Calculated properties

formula & space group & system & method & calculated band gap [eV] & observed \\
\hline
In$_5$GaN$_6$ & #156 & +1% strain along the [0001] axis, no transverse cell relaxation & hybrid DFT (HSE06) & 0.66 & - \\
Cd$_2$InGaO$_5$ & #194 & constrained to the Zn$_2$InGaO$_5$ lattice & DFT-PBE & 0.63 & - \\
Ti$_3$S$_5$Te & - & free-standing 2D crystal & PBE+SOC & 0.00 & - \\
β-trisilicon tetranitride & #176 & under biaxial strain of +0.75% in the (11$\bar{2}$0) plane & PBE+D3(BJ) & 3.99 & unstrained Si3N4 (amorphous): band gap 4.8 eV (photoelectron spectroscopy) \\
ScBi2AlO6 & R3 & - & DFT-PBEsol & 2.87 & - \\
Mg6Sb3As & R-3m & at 3 GPa & HSE06@PBE & 0.72 & - \\
AlIn$_2$GaO$_6$ & #146 & - & DFT-PBEsol & 1.84 & - \\
rock-salt scandium monoarsenide & - & under biaxial strain of +2% in the (001) plane & DFT (r2SCAN) & 0.00 & unstrained ScAs (Fm-3m): band gap 0 eV (metallic, no gap) \\